## GeSiO4 (space group Cmmm)
SevenNet-l3i5 (machine-learned potential) results
remark: without LO-TO splitting
highest Γ-point phonon frequency: 851 cm^-1

## TiTa2Nb2N5 (space group R-3m)
PET-OMat-S (machine-learned potential) results
compression modulus: 279 GPa

## silver indium molybdate (AgInMo2O8) (space group I-4), external pressure of 20 GPa
PBE results
cell volume per atom: 10.9 Å3/atom

## WMoN2 (space group P-3m1), in the TaMoN2 lattice
PBE+SOC results
computed band gap E_g: 0.00 eV

## TiSiC2 (space group P3m1), P3m1-ordered, unlike-pair fraction 12%
PBEsol results
cell volume per atom: 11.6 Å3/atom

## Cd3Zn3SSe5 (space group P3m1)
PBEsol results
remark: doubtful: it includes the strain energy of another functional's geometry
enthalpy of formation: -0.59 eV/atom

## titanium dioxide-II
LAK results
remark: doubtful: it includes the strain energy of another functional's geometry
ΔE relative to P21/c: -56.00 meV/atom

## cubic germanium selenide
PET-OMAD-S (machine-learned potential) results
remark: doubtful: it includes the strain energy of another functional's geometry
enthalpy of formation: -0.24 eV/atom
experiment: GeSe (Pnma): formation enthalpy = -50.3 kJ/mol, or -0.261 eV/atom (298.15 K, fluorine combustion calorimetry)

## Ta3Mn2FeC (space group Fd-3m)
PBE results
enthalpy of formation: -0.34 eV/atom

## silicon (Si)
SCAN results
cell volume per atom: 20.1 Å3/atom
experiment: volume = 20.02 Å³/atom (300 K, diffraction)

## Zr3Ag3Hg2 (space group Pmm2), at 8 GPa
WC results
density of electronic states g(E) within roughly 0.2 eV on either side of the Fermi level: 0.607 states/eV per atom

## CrMnO4 (space group Cmmm)
revPBE results
density of electronic states g(E) within roughly 0.2 eV on either side of the Fermi level: 0.306 states/eV per atom
spin polarization ratio near the Fermi energy: -75.73 %
highest spin moment of any atom: 2.486 μ_B